Computed values

Measurements on Na3ScBr6 (P-31c) find a volume of 29.78 Å³/atom (diffraction).
Task: estimate the r2SCAN result for Na3ScBr6 (P21/c).
Answer: volume 28.0 Å³ per atom

Q: What does r2SCAN+rVV10 give for orthorhombic AgRbTe (Pnma, No. 62)?
A: The volume is 35.2 Å³ per atom.

Measurements on SrB2O4 (Pbcn) find a volume of 12.26 Å³/atom (293 K, diffraction).
Q: What does r2SCAN+rVV10 give for rhombohedral SrB₂O₄ (R3̄, No. 148)?
A: The volume is 13.4 Å³ per atom.

Task: estimate the optB86b-vdW result for Li2MgZnSb2 (I-42d).
Answer: volume 22.9 Å³ per atom

Q: What does PBEsol give for ScOsIr6 (Fm-3m)?
A: The volume is 14.3 Å³ per atom.

Q: What does r2SCAN give for tetragonal In₅Mg₄ (I4/mmm, No. 139)?
A: The volume is 23.4 Å³ per atom.

Task: estimate the r2SCAN result for hexagonal ZnMg₂BN₃ (P6₃/mmc, No. 194).
Answer: volume 12.1 Å³ per atom

In the lab, Y3NaSiS7 (P63) shows a volume of 19.64 Å³/atom (diffraction).
Q: What does r2SCAN+rVV10 give for hexagonal Y₃NaSiS₇ (P6₃, No. 173)?
A: The volume is 20.2 Å³ per atom.